DFT results

We ran DFT-HSE06 on magnesium silicon nitride (Cm) (remark: doubtful) and found that its electron band mass is 0.48 m0.
When MnAu2Ga (Fm-3m) is calculated with DFT-PBEsol, the largest atomic spin magnetic moment is 3.733 μ_B.
We ran DFT-PBEsol on KAlTe2 (I4/mcm) and found that its polycrystalline shear wave velocity is 1.781 km/s and its ΘD (elastic) is 186.7 K.
We ran DFT-HSE06 on NbIr3 (P6_3/mmc) and found that its average volume per atom is 14.6 A^3/atom. Experiment gives NbIr3 (Pm-3m) a volume of 14.75 Å³/atom (diffraction).
When Ca8BiAsTe4Br2 (C222) is calculated with CAM-B3LYP, the computed band gap is 4.02 eV.
We ran HSE06+D3 on C6Al2Cl10N2S4 (P-1) (uniaxial [001] strain of -1%) and found that its lattice parameter along the a axis is 7.303 Å, its b-axis lattice constant is 7.305 Å, its cell parameter along the c axis is 11.21 Å, its crystal density is 1.911 g/cm3, its avg. NN distance rNN is 1.757 Å and its smallest first-neighbour distance of sulfur is 1.544 Å. Experiment gives C6Al2Cl10N2S4 (P-1) a = 7.202, b = 7.229, c = 11.284 Å (293 K, X-ray diffraction, on the paper's own axes).
When NbW3Se7Te (P3m1) (uniaxial [1-100] strain of +3%) is calculated with GFN1-xTB (tight binding), the DOS near EF (about ±0.4 eV) is 0.356 states/eV per atom.
We ran MACE-MPA-0 (machine-learned potential) on iron disilicide (C2/m) and found that its average volume per atom is 12.0 A^3/atom. In experiments on FeSi2 (P4/mmm), the volume is 12.88 Å³/atom (diffraction).
When cesium uranyl chloride (C2/m) ((001) plane strained biaxially by +0.75%) is calculated with LDA+U (remark: doubtful), the directionally averaged hole effective mass (harmonic mean) is 3.975 m0.
When La2MnCuSi4 (Amm2) is calculated with DFT-PBEsol, the magnetization M is 0.29 μ_B/atom.
We ran rev-vdW-DF2 on SnPt4S10 (C2/m) (under 1.5 GPa pressure) and found that its electron band mass is 0.37 m0.
We ran AM05 on Ti2TaC (P63/mmc) and found that its computed band gap is 0.00 eV.
When a 2D sheet of OsReO6 (isotropic in-plane strain of +3.2%) is calculated with DFT-r2SCAN (remark: doubtful: two programs disagree under PBEsol), the energy difference ΔE with respect to the unstrained lattice is 36.25 meV/atom.
When CoPtNi2Si4 (I4mm) ((001) plane strained biaxially by +2.4%) is calculated with MACE-MPA-0 (machine-learned potential), the energy difference ΔE with respect to the unstrained lattice is 7.769 meV/atom and the mean in-plane stress σ∥ (positive = tensile) is 3.836 GPa.
When Ca3Au2AgIn3 (P-62m) is calculated with DFT-PBEsol, the heat of formation is -0.60 eV per atom.
When CaGaAlSe2TeS (P1) is calculated with vdW-DF3-opt1, the computed Eg^dir is 2.012 eV.
When wurtzite gallium antimonide is calculated with DFT-PBEsol (remark: doubtful: the gap is so narrow that the bands may be crossed or inverted), the computed band gap is 0.02 eV. Experimentally, GaSb (P63mc) has a band gap of 0.84 eV (nanostructure, monochromated valence EELS onset).
We ran MACE-MPA-0 (machine-learned potential) on HfTiAg (I4mm) and found that its average volume per atom is 19.0 A^3/atom.
We ran DFT-r2SCAN on Mg3In2O6 (R3m) and found that its heat of formation is -2.33 eV per atom.
We ran DFT-r2SCAN on ScInSi2O7 (Imma) ((001) plane strained biaxially by -1%) and found that its computed Eg^dir is 4.133 eV.
When Zr2FeSi2 (C2/m) is calculated with MACE-MPA-0 (machine-learned potential), the heat of formation is -0.84 eV per atom.
We ran DFT-PBEsol on calcium titanium sulfide (Pm-3m) and found that its heat of formation is -1.42 eV per atom.
We ran DFT-HSE06 on Ag2ZnSiS2Te2 (Cm) and found that its relative energy E_rel (reference: Fmm2 ordering) is -16.36 meV/atom.
We ran rVV10 on C7H8Te (P2_1) and found that its average Te-site bond length (first coordination sphere) is 1.692 Å.